## C3 Ge1 Si4 (P-43m, no. 215), V_Ge^0 defect, supercell of 64 atoms
PBE+D3 results
remark: doubtful
N(E) within ~0.4 eV of EF: 0.052 states/eV per atom

## Mo2 N5 Nb2 Ti1 (P3m1, no. 156), vanadium-for-Mo substitution (site 1 of 2), V doping level: 25%
PBE results
cell parameter a: 2.904 Å
lattice constant c: 14.05 Å
doped-site bond distance d_avg, averaged over the 6 nearest neighbours: 2.123 Å
ΔV_atom/V_atom: -1.410 %

## In1 Ni2 Ti1 (Fm-3m, no. 225)
r2SCAN results
cell parameter a: 6.072 Å
measured: a = 6.099 Å (Cu2MnAl type)

## (0001) rhombohedral indium oxide surface, 7.4 Å thick layer
PBE0@PBE results
computed smallest direct gap: 3.557 eV
measured: bulk In2O3 (cubic, Ia-3): band gap = 2.8 eV

## O4 Sn3 Zn1 (P-1, no. 2), V_Sn^0 defect (site 2 of 3), supercell of 32 atoms
PBE+D3(BJ) results
average outward displacement of the defect's nearest neighbors: 0.134 Å
maximum atomic displacement in the host lattice: 0.509 Å

## Mo4 S1 Se7 (P3m1, no. 156), V_Mo^0 defect (site 4 of 4), supercell of 36 atoms
LAK results
remark: doubtful: the moment doesn't fit the electron count, so bands are partly filled on this k-mesh
computed highest occupied to lowest unoccupied eigenvalue gap: 0.000 eV

## SiO2, (0001) film, about 7 Å thick
PBE+D3(BJ) results
computed smallest direct gap: 3.653 eV

## (11-20) 2H-copper gallium oxide surface (P6_3/mmc, no. 194), 7.4 Å thick layer
HSEsol results
computed smallest direct gap: 2.127 eV
measured: bulk CuGaO2 (Pna21): band gap = 1.47 eV (powder, diffuse reflectance absorption edge)

## Al4 As2 Ga1 In5 Sb8 (C2, no. 5)
r2SCAN results
mean interatomic distance between gallium and its 4 nearest neighbouring atoms: 2.594 Å
mean interatomic distance between indium and its 4 nearest neighbouring atoms: 2.794 Å

## Al6PAs5 (Pm)
HSEsol results
computed band gap: 1.94 eV

## (11-20) sodium chromium disulfide surface (P-3m1, no. 164), 3.5 Å thick layer
PBEsol results
workfunction: 4.66 eV

## In3P2As (P3m1), neutral P vacancy (site 2 of 2), 24-atom cell, from the pure elements
PBEsol+D3 results
remark: doubtful: it includes the strain energy of another functional's geometry
E_f: 2.34 eV

## CuAu-ordered AlGaN2 (P-4m2, no. 115)
PBEsol+D3(BJ)-ATM results
Γ-point frequency of the computational cell's topmost phonon branch: 710.8 cm-1
E_mix (ref. AlN and GaN, both F-43m): 1.219 meV per atom

## B4 Nb2 Sc1 V1 (Amm2, no. 38)
MACE-MPA-0 (machine-learned potential) results
cell volume per atom: 11.1 Å^3/atom

## monoclinic NaOH (P21/m), neutral H vacancy, 24-atom cell, from the pure elements
PBEsol results
E_f: 2.97 eV

## (110) Nb1 O4 V1 surface (I4_1md, no. 109), 9.4 Å thick layer
r2SCAN results
remark: doubtful: it includes the strain energy of another functional's geometry
surface energy per unit area: 1.14 J/m2

## In2BrI (Amm2)
rev-vdW-DF2 results
cell parameter a: 4.745 Å
b: 4.685 Å
lattice constant c: 12.52 Å
density: 5.206 g/cc
mean nearest-neighbour distance: 3.131 Å
average spacing between neighboring layers: 6.262 Å

## CdZnO2 (R3m)
PET-OMat-S (machine-learned potential) results
cell volume per atom: 14.6 Å^3/atom

## Al2 B2 N1 P3 (Fmm2, no. 42)
PBEsol results
computed band gap: 0.00 eV

## (001) cristobalite-type germanium dioxide surface (P4_12_12, no. 92), 14.4 Å thick layer
SCAN results
IP: 8.35 eV

## Mo1 Se2 Te2 W1 (P3m1, no. 156), Br_Se defect (next to 3 W), 1-in-8 replacement
PBEsol results
remark: doubtful: it includes the strain energy of another functional's geometry
energy of substitution: 1.19 eV

## BaNi2PAs (I4mm)
LDA results
computed band gap: 0.00 eV

## gamma-MoC (P-6m2), (11-20) surface, 8.8 Å film
PBE results
mean nearest-neighbour distance: 2.127 Å
film thickness measured between the outermost atomic centers: 7.100 Å
shortest interatomic distance: 2.028 Å

## zinc-blende GaSb (F-43m), (110) surface, 8.8 Å film
PW91 results
EA: 3.87 eV
measured: electron affinity = 4.06 eV (single crystal, (110) face, photoelectric threshold minus gap)